Simulation summary

pyrite iron disulfide
functional: vdW-DF-cx
elastic modulus C33: 439 GPa
elastic modulus C44: 121 GPa
elastic modulus C66: 121 GPa
measured: C44 = 107 GPa (pyrite)

CsLu₇Se₁₁ (space group Cmce, orthorhombic)
functional: revPBE+D3
cell parameter a: 15.706 Å
b: 13.737 Å
lattice parameter c: 19.337 Å
measured: a = 15.849, b = 13.858, c = 19.509 Å (293 K, diffraction, on the paper's own axes)

chalcopyrite magnesium silicon phosphide, on the r2SCAN structure
functional: DD-r2SCANH
computed Eg: 2.24 eV
measured: band gap = 2.34 eV (chalcopyrite, UV-vis-NIR transmittance)

GdIn₃ (space group Pm3̄m, cubic)
functional: r2SCAN+D4
spin magnetic moment of Gd: 7.22 μ_B

calcium hydroxide (Ca(OH)₂) (space group P3̄m1, trigonal)
functional: LAK
ΔHf: -2.06 eV per atom
measured: formation enthalpy = -985.2 kJ/mol, or -2.042 eV/atom (portlandite, 298.15 K)

skutterudite EuOs₄Sb₁₂
functional: r2SCAN
volume per atom: 24.2 A^3/atom

MnWO4 (space group P2/c)
functional: PBE0
remark: the highest polar mode's
zone-center transverse-optic mode frequency ωTO: 879 1/cm

orthorhombic silicon disulfide
functional: revTPSS
remark: it relaxed far from the starting structure
cell parameter a: 6.931 Å
b: 12.330 Å
lattice parameter c: 5.558 Å
measured: a = 5.564 Å (structure determination, on the paper's own axes)

lithiophilite (lithium manganese phosphate)
functional: PBE0
cell parameter a: 10.458 Å
b: 6.099 Å
lattice parameter c: 4.733 Å
measured: a = 10.456 Å (olivine, powder XRD, on the paper's own axes)

hcp hafnium (space group P6₃/mmc, hexagonal)
functional: BLYP
volume per atom: 23.1 A^3/atom
measured: volume = 22.38 Å³/atom (diffraction)

Sm4GaSbS9 (space group Aea2)
functional: B3LYP
volume per atom: 24.4 A^3/atom
measured: volume = 22.52 Å³/atom (293 K, diffraction)

pyrite-type nickel diselenide
functional: vdW-DF2
vL: 3.97 km s⁻¹
shear-wave speed: 2.16 km s⁻¹
Debye temperature θD: 262 K
measured: Debye temperature = 297 K (calorimetric, near 0 K, from T^3 law)